[PBE0@PBE] Ga3PAsSb (Cm), (010) surface, 6.2 Å film: ionization potential = 5.69 eV
[PBE0] monoclinic SnC3O8 (C2), Ge atom occupying a C lattice site (Ge_C) (site 2 of 2), 1 in 6: calculated maximum gap around the Fermi energy = 5.402 eV, calculated HOMO-LUMO gap = 5.402 eV
[AM05] TiSi (Cmmm) (remark: doubtful: it includes the strain energy of another functional's geometry): E_f = -0.65 eV per atom [experiment: TiSi (Pnma): formation enthalpy -0.752 eV/atom (direct reaction calorimetry)]
[revPBE] orthorhombic cobalt nickel silicide CoNiSi4 (Pmmn), Mn atom occupying a Co lattice site (Mn_Co), 1 in 4: N(E) within ~0.4 eV of E_F = 0.307 states/eV per atom
[DFT (PBE)] trigonal ordered HgSe0.125S0.375Te0.5 (P3m1) (remark: doubtful: it includes the strain energy of another functional's geometry): E_f = -0.14 eV per atom
[DFT (PBE)] Cs2SnI6 (Fm-3m): lattice parameter a = 12.04 Å, crystal density = 4.358 g/cm3, mean nearest-neighbour (NN) spacing = 3.210 Å, shortest nearest-neighbor distance = 2.911 Å [experiment: a = 11.653 Å (powder, diffraction)]
[DFT (PBE)] scheelite-type yttrium vanadate(001) (I41/a), 11.1 Å film (remark: doubtful: it includes the strain energy of another functional's geometry): surface formation energy = 0.71 J/m2
[DFT (PBE)] monoclinic W2TeCrO12 (Pm): crystal density = 5.590 g/cm3, mean nearest-neighbour (NN) spacing = 1.806 Å, lattice parameter a = 3.916 Å, lattice parameter b = 5.298 Å, unit-cell parameter c = 10.58 Å, conventional unit cell angle β = 90.10 deg
[PET-OMAD-S (machine-learned potential)] tetragonal lithium copper zirconium antimonide LiCuZr4Sb6 (I-42m): transverse elastic wave velocity in the polycrystal = 2.376 km/s, Debye temperature from elastic constants = 283.0 K
[DFT (PBEsol)] monoclinic hafnium niobium carbide Hf5NbC6 (C2/m): N(E) within ~0.4 eV of E_F = 0.193 states/eV per atom
[DFT (r2SCAN)] CdI2-type FeBr2 (P-3m1), sheet, 3 layers: N(E) within ~0.2 eV of E_F = 0.817 states/eV per atom, spin polarization around the Fermi energy = -100 %, largest single-site spin moment (m_max) = 3.577 μ_B
[DFT (PBE)] hexagonal ordered Si0.5Ge0.5O2 (P63mc) (remark: doubtful: the cell and its end members may not have kept one structure): enthalpy of mixing ΔH_mix from the P63/mmc end members SiO2 and GeO2 = 5.218 meV/atom